NbFe4Si2 (#136), double counting: fixed, bands: r2scan, kelvin: 600
functional: r2SCAN+DMFT at 600 K with a fixed double counting
magnetic ions' share of the states at the poorer edge of the gap by DMFT, taken as 0 if there is no gap or a wide band sets it: 0.00 %

ZnScO (#143)
functional: DFT (r2SCAN)
remark: the magnetic order is undecided
largest atomic moment: 0.22 μB
magnetisation: 0.01 T
size of the spin polarisation at Fermi level: 11 %
lead of parallel spins over the best other order: 0.0 meV per magnetic atom

Ti3WN6 (#12)
functional: DFT (r2SCAN)
formation energy: -1.25 eV/atom

RuV2O6 (#136)
functional: r2SCAN+U
formation energy: -2.05 eV/atom

Mn2ZnAl (#225)
functional: DFT (r2SCAN)
calculated band gap: 0.00 eV

CuMn2O3 (Cm), transition: Néel
functional: HSE06 fit to orders
Curie-Weiss temperature by the fit to orders in HSE06: -686 K

cubic perovskite SrCrO3, double counting: following, bands: r2scan, kelvin: 600
functional: r2SCAN+DMFT at 600 K
magnetic ions' share of the states at the poorer edge of the gap by DMFT, taken as 0 if there is no gap or a wide band sets it: 0.00 %

In2SiO5 (C2/m)
functional: DFT (r2SCAN)
volume: 14.4 Å³/atom

Cr2O3 (R-3c)
functional: DFT (PBEsol)
largest atomic moment: 2.11 μB
magnetisation: 0.00 T
lead of parallel spins over the best other order: -166 meV per magnetic atom
observed: ordered moment = 2.48 μB (for Cr, spherical neutron polarimetry)

Cu3ZrO5 (#4)
functional: DFT (r2SCAN)
formation energy: -1.72 eV/atom

Lu2SnO4 (#14)
functional: r2SCAN+rVV10
density: 8.98 g/cm³
energy above competing phases: 83 meV/atom
cohesive energy: 6.58 eV/atom

AuTe2Cl (#63)
functional: r2SCAN+rVV10
bulk modulus: 44 GPa

BaSrY2S5 (#58)
functional: DFT (r2SCAN)
density: 3.93 g/cm³
energy above competing phases: 28 meV/atom
cohesive energy: 5.44 eV/atom

ZrCu3 (#14), spin-paired calculation
functional: DFT (r2SCAN)
formation energy: -0.16 eV/atom

Bi2CoSnO6 (R3)
functional: r2SCAN+U+rVV10
magnetic moment: 0.00 μB/atom

NiFeAl2S5 (#160)
functional: r2SCAN+rVV10
remark: the magnetic order is undecided
magnetic moment: 0.11 μB/atom

Cu4GeO6 (#21)
functional: r2SCAN+U
calculated band gap: 1.73 eV

NbMoO4 (#109)
functional: r2SCAN+U
largest atomic moment: 1.68 μB
magnetisation: 0.00 T
lead of parallel spins over the best other order: -7 meV per magnetic atom

YGaO2 (#164)
functional: DFT (r2SCAN)
magnetic moment: 0.00 μB/atom

SrHfF6 (Fm-3m)
functional: derived from r2SCAN and from the RPA on formation and cohesion (on r2SCAN's orbitals)
excess of the RPA's formation energy over the functional's: 0.10 eV per atom

PON (#5)
functional: DFT (r2SCAN)
electronic permittivity by r2SCAN: 2.72

Sr2TiReO6 (Fm-3m)
functional: DFT (r2SCAN)
volume: 12.2 Å³/atom

RbNdTc2O6 (#146)
functional: DFT (r2SCAN)
volume: 12.5 Å³/atom

Sr2FeRuO6 (C2/m), (20-1) surface
functional: DFT (r2SCAN)
remark: may be polar
surface energy: 1.43 J/m2

Fe9Co3Pt4 (#221)
functional: DFT (r2SCAN)
density: 11.68 g/cm³
energy above competing phases: 85 meV/atom
cohesive energy: 5.11 eV/atom
states at Fermi level: 0.89 per eV per atom

NbMn2 (#194)
functional: r2SCAN+rVV10
shear modulus: 104 GPa
Young's modulus: 239 GPa

orthorhombic Mo2C
functional: DFT (r2SCAN)
density: 9.09 g/cm³
energy above competing phases: -27 meV/atom
cohesive energy: 6.42 eV/atom
states at Fermi level: 0.52 per eV per atom
observed: density = 9.18 g/cm³ (β, orthorhombic); Mo2C (β, hexagonal, P63/mmc): cohesive energy = 7.18 eV per atom (atomization energy from thermochemical data at 298 K)

TiTcO4 (#18)
functional: r2SCAN+U
shear modulus: 101 GPa
Young's modulus: 266 GPa

Y8CoRhPd6Sb8(100) (#216)
functional: r2SCAN+rVV10
surface energy: 1.27 J/m2

Ta2Te5 (#11)
functional: r2SCAN+rVV10
density: 8.65 g/cm³
energy above competing phases: 45 meV/atom
cohesive energy: 4.51 eV/atom
states at Fermi level: 0.51 per eV per atom

Ca2Fe3RhAs4 (#132)
functional: DFT (PBEsol)
magnetic moment: 0.00 μB/atom

Cr2Mn3H5 (#164)
functional: DFT (r2SCAN)
shear modulus: 91 GPa
Young's modulus: 198 GPa